Formula, Symmetry, Functional, Remark, Enthalpy of formation [eV/atom], expt.
ReSSe, #187, PBE+D3(BJ), -, -0.23, -
YSc2InN4, #25, WC, doubtful: it includes the strain energy of another functional's geometry, -1.64, -
MoVS2Se2, #156, DFT-r2SCAN, doubtful: it includes the strain energy of another functional's geometry, -0.87, -
ordered Mg0.4Cd0.2Hg0.4S, #119, MACE-MPA-0 (machine-learned potential), -, -0.75, -
ordered In0.4Ga0.4Al0.2Sb, #44, PBE+D3(BJ), -, -0.08, -
monoclinic hafnium oxide, -, PW91, doubtful: it includes the strain energy of another functional's geometry, -3.54, "formation enthalpy -1145 kJ/mol (298 K, Barin thermochemical tables)"
HfWO5, #31, DFT-PBE, doubtful: it includes the strain energy of another functional's geometry, -2.64, -
InGa5SbAs5, #156, PET-OMAD-S (machine-learned potential), -, -0.24, -